At the PBE+D4 level, AlGaO₃ in R3m, No. 160 (under biaxial strain of -1% in the (0001) plane) shows an effective mass of electrons of 0.33 m_e. According to PBEsol, Ca₂SbI in P3m1, No. 156 has a density of 3.617 g/cm³, a ⟨dNN⟩ of 3.079 Å, a cell parameter a of 4.656 Å, a lattice parameter c of 8.042 Å and an avg. 1NN shell distance (Ca site) of 3.155 Å. At the PBEsol level, Nb₂LiNaO₆ in R3, No. 146 (under biaxial strain of +1% in the (112̄0) plane) shows a cell volume per atom of 11.5 A^3/atom. At the PBEsol level, BAlN₂ in P4̄m2, No. 115 (under biaxial strain of -0.5% in the (001) plane) (remark: doubtful) shows a directionally averaged hole effective mass (harmonic mean) of 0.713 m_e. According to PBE, geikielite (TiMgO₃) in R3̄, No. 148 (under biaxial strain of +1% in the (0001) plane) has a strain perpendicular to the (0001) plane of -0.623 %. According to PBE, ZnMgSe₂ in P3m1, No. 156 (ε_[0001] = +2.25%, uniaxial) has a cell volume per atom of 25.4 A^3/atom. According to PBEsol, ZnCdMgO₃ in Cm, No. 8 (at p = 8 GPa) has a cell volume per atom of 12.4 A^3/atom. At the rev-vdW-DF2 level, Nb₄TaCN₄ in Amm2, No. 38 (at p = 4 GPa) shows a cell volume per atom of 10.9 A^3/atom. At the PBE+U level, Ni₁₄Gd₃Mg in R3m, No. 160 shows a cell volume per atom of 13.9 A^3/atom. According to PBEsol, NiGeSTe in R3m (on the lattice of SnGeSTe) has a ⟨dNN⟩ of 2.519 Å and an average nearest-neighbor distance at the 3-coordinate Ni site of 2.485 Å. At the PBE level, CoNiSi₂ in P4/mmm, No. 123 (at the lattice parameters of RuCoSi₂) shows a ⟨dNN⟩ of 2.472 Å and an average nearest-neighbor distance at the 14-coordinate Ni site of 2.655 Å. At the PET-OMat-S (machine-learned potential) level, Sc5AlN6 in C2/m shows a cell volume per atom of 11.1 A^3/atom. According to LDA, BeTeO₄ in I4̄, No. 82 has an E_f of -1.65 eV per atom. According to RPBE, cubic PbTiO3 in Pm-3m has a cell volume per atom of 12.8 A^3/atom. Experiment gives PbTiO3 (P4mm) a volume of 12.67 Å³/atom (158 K, diffraction). At the PBE0@PBE level, AlGaAs₂ in P3m1, No. 156 shows a theoretical direct gap Eg,dir of 2.128 eV. At the PBEsol level, TaYBa₂F₁₂ in C222, No. 21 (ε_[010] = -2%, uniaxial) shows a cell parameter a of 7.720 Å, a cell parameter along the b axis of 11.16 Å, a lattice parameter c of 5.678 Å, a density of 5.245 g/cm³, a ⟨dNN⟩ of 2.133 Å and a min. Ba–1NN distance of 2.608 Å. At the PBE level, TiVP4O14 in P1 shows a maximum distance from O to its first-shell neighbors of 1.625 Å. According to GFN1-xTB (tight binding), In₂PAs in P4̄m2, No. 115 ((110) biaxial strain, ε∥ = +2%, ε⊥ = 0) has an E_strain of 8.386 meV/atom and a mean in-plane stress σ∥ (positive = tensile) of 2.341 GPa. At the PET-OMAD-S+D3(BJ) (machine-learned potential) level, Ga3P2Sb in P3m1 shows a cell volume per atom of 22.0 A^3/atom. According to WC, FeRuSe₄ in P2/m, No. 10 has a Debye temperature derived from elastic moduli of 440.4 K. At the LDA level, MoTaTiSi₆ in P2, No. 3 shows a N(E) within ~0.2 eV of EF of 0.328 states/eV per atom. At the PET-OMat-S (machine-learned potential) level, RbAu4Ga6 in P-6m2 shows a cell volume per atom of 20.4 A^3/atom. At the GLLB-SC level, ZnMgO₂ in P3m1, No. 156 (under biaxial strain of +2% in the (101̄0) plane) shows an effective mass of electrons of 0.33 m_e. According to r2SCAN, SrKCO₃F in P6̄m2, No. 187 (ε_[0001] = +0.75%, uniaxial) has an effective mass of electrons of 0.61 m_e.